crystal & space group & theory & remark & volume [Å³ per atom] & lab value \\
\hline
corundum-type Co$_{4}$Nb$_{2}$O$_{9}$ & - & r2SCAN+D3 & D3 may have made this false & 10.7 & volume = 10.96 Å³/atom (diffraction) \\
orthorhombic LiInS$_{2}$ & Pna2$_{1}$ & PBE & - & 23.4 & volume = 22.43 Å³/atom (diffraction) \\
monoclinic Na$_{2}$B$_{8}$O$_{13}$ & P2$_{1}$/c & r2SCAN+D3 & - & 10.2 & volume = 10.70 Å³/atom (diffraction) \\
rhombohedral In(OH)$_{3}$ & R$\bar{3}$ & PBE+D3 & - & 9.1 & - \\
chalcopyrite AgInS2 & I-42d & r2SCAN & - & 24.6 & volume = 24.16 Å³/atom (diffraction) \\
KIn(TeO3)2 & Pnma & RPBE & - & 18.9 & volume = 16.01 Å³/atom (298 K, diffraction) \\
tetragonal EuIr$_{2}$Si$_{2}$ & I4/mmm & vdW-DF3-opt2 & - & 17.0 & volume = 16.78 Å³/atom (diffraction) \\
CsHoZnTe3 & Cmcm & PBE & - & 37.4 & volume = 35.31 Å³/atom (153 K, diffraction) \\
monoclinic CuF$_{2}$ & P2$_{1}$/c & PBEsol & - & 11.5 & volume = 11.45 Å³/atom (diffraction) \\
monoclinic LiAlSi$_{2}$O$_{6}$ & C2/c & AM05 & - & 9.9 & volume = 9.71 Å³/atom (54 K, diffraction) \\
CdI2-type MgI$_{2}$ & - & rVV10 & - & 34.9 & volume = 34.18 Å³/atom (150 K, diffraction) \\
cubic Yb$_{2}$Ti$_{2}$O$_{7}$ & Fd$\bar{3}$m & vdW-DF3-opt2 & - & 11.5 & volume = 11.48 Å³/atom (293 K, diffraction) \\